Simulation summary

Within DFT (r2SCAN), Co2Ga2Sn (P-3m1) is found to have a log moment slope with log volume of 8.90 and a hydrostatic bulk modulus of 122 GPa. Within DFT (r2SCAN), Ca2MnIr3Ge4 (P-4m2) is found to have a log moment slope with log volume of 0.74 and a hydrostatic bulk modulus of 122 GPa. MgCo6P4 (P-6m2) was studied in DFT (r2SCAN), where its log moment slope with log volume equals 4.61 and its hydrostatic bulk modulus equals 209 GPa. Within DFT (r2SCAN), EuCuSn2 (Cmcm) is found to have a log moment slope with log volume of 0.03 and a hydrostatic bulk modulus of 57.2 GPa. Within DFT (r2SCAN), Mn3Co (P4/mmm) is found to have a log moment slope with log volume of 0.75 and a hydrostatic bulk modulus of 104 GPa. Within DFT (r2SCAN), tetragonal Mn3Ge is found to have a log moment slope with log volume of 1.15 and a hydrostatic bulk modulus of 120 GPa. As measured, Mn3Ge (hexagonal kagome, antiferromagnetic, P63/mmc) has a bulk modulus of 65.9 GPa (single crystal, 300 K, resonant ultrasound spectroscopy). Within DFT (r2SCAN), EuNiGe (P21/c) is found to have a log moment slope with log volume of 0.01 and a hydrostatic bulk modulus of 60.6 GPa. Mn2Zn5Ga (Pbam) was studied in DFT (r2SCAN), where its log moment slope with log volume equals 0.82 and its hydrostatic bulk modulus equals 91.6 GPa. Within DFT (r2SCAN), FeCo5Ge3 (P63/mcm) is found to have a log moment slope with log volume of 1.42 and a hydrostatic bulk modulus of 186 GPa. Within DFT (r2SCAN), Ti4WMn5 (P4/mmm) is found to have a log moment slope with log volume of 4.87 and a hydrostatic bulk modulus of 153 GPa. Hf2VSe6 (C2/m) was studied in r2SCAN+rVV10, where its log moment slope with log volume equals -0.12 and its hydrostatic bulk modulus equals 26.6 GPa. La5Rh2Sb (I4/mcm) was studied in DFT (r2SCAN), where its log moment slope with log volume equals 3.18 and its hydrostatic bulk modulus equals 52.5 GPa. V14WAl (Cmmm) was studied in DFT (r2SCAN), where its log moment slope with log volume equals 9.81 and its hydrostatic bulk modulus equals 147 GPa. Within DFT (r2SCAN), Sc3Se (Pnma) is found to have a log moment slope with log volume of 1.16 and a hydrostatic bulk modulus of 66.1 GPa. Within DFT (r2SCAN), ScTi2Al4 (I4/mmm) is found to have a log moment slope with log volume of 1.26 and a hydrostatic bulk modulus of 104 GPa. Within DFT (r2SCAN), Ba8Sn2Sb (C2/m) is found to have a log moment slope with log volume of 0.62 and a hydrostatic bulk modulus of 16.0 GPa.